PBE+D3(BJ) gives a 2D sheet of ordered W0.5Mo0.5Se2 in Pm, monoclinic (1-layer) an electron affinity of 3.66 eV.

LDA predicts that a sheet of WS3 in P4/ncc (2 layers) has an electron affinity of 4.88 eV.

PBEsol+D3(BJ) predicts that the (100) facet of In2GaSb3 in I-4m2, tetragonal (t_film = 9.0 Å) has an electron affinity of 4.05 eV.

PBE predicts that the (110) facet of NiCuZn2 in P4/mmm, tetragonal (t_film = 5.8 Å) has a mean distance to the nearest neighbour of 2.492 Å, a distance between the film's outermost nuclei of 4.006 Å and a shortest distance between two atoms of 2.421 Å.

PBE gives a neutral O vacancy (V_O) (site 1 of 4) in SrPbTi2O6 in Pmm2, orthorhombic (30-atom simulation cell) a mean outward shift of the defect site's first shell of neighbours of 0.078 Å and a largest shift of a host atom of 0.101 Å.

When HfO2 (phase not stated) is measured, the electron affinity is 2.7 eV. PBE predicts that the (001) facet of rutile hafnia in P42/mnm, tetragonal (t_film = 8.0 Å) has an electron affinity of 1.84 eV.

r²SCAN gives a B-for-C substitution (B_C) (site 4 of 5) in germanium carbide in P3m1, trigonal (on 1 of 20 sublattice sites) (remark: doubtful) a substitution energy of 0.89 eV.

PBE gives the (11-20) facet of NiTeSe in P3m1, trigonal (t_film = 9.3 Å) (remark: doubtful: it includes the strain energy of another functional's geometry) a surface energy of 0.57 J/m².

PBE predicts that a neutral P vacancy in NbP in I41md (36-atom cell, Nb-rich) (remark: doubtful) has a formation energy of 1.93 eV.

PBE gives the (110) facet of Ti2RuAl in P4/mmm, tetragonal (t_film = 8.8 Å) a density of states within about 0.2 eV of the Fermi level of 0.893 states/eV per atom.

PET-OMAD-S (machine-learned potential) gives the (001) surface of CrB-type ScSi in Cmcm (7.3 Å film) a surface energy of 1.56 J/m².

In the lab, the (001) surface of TaC (Fm-3m) shows a work function of 4.3 eV ((001) face, experiment quoted from Aizawa). PBEsol predicts that the (001) surface of rock-salt TaC in Fm-3m (4.4 Å film) has a work function of 3.37 eV.

PBE+D3(BJ) predicts that Sb4S3Te3 in Cm (remark: doubtful: the gap is so narrow that the bands may be inverted) has a mean electron effective mass of 0.20 electron masses.

WC predicts that a neutral Lu vacancy (V_Lu) in LuCu5 in I-4m2, tetragonal (24-atom supercell at -2% (001) epitaxial strain) has a density of states within about 0.4 eV of the Fermi level of 0.434 states/eV per atom.

HSE06 predicts that a 2D sheet of carbon (remark: doubtful) has a work function of 4.30 eV.

PBE gives the (11-20) surface of Ga2PSb in P3m1 (4.1 Å film) a calculated band gap of 1.55 eV.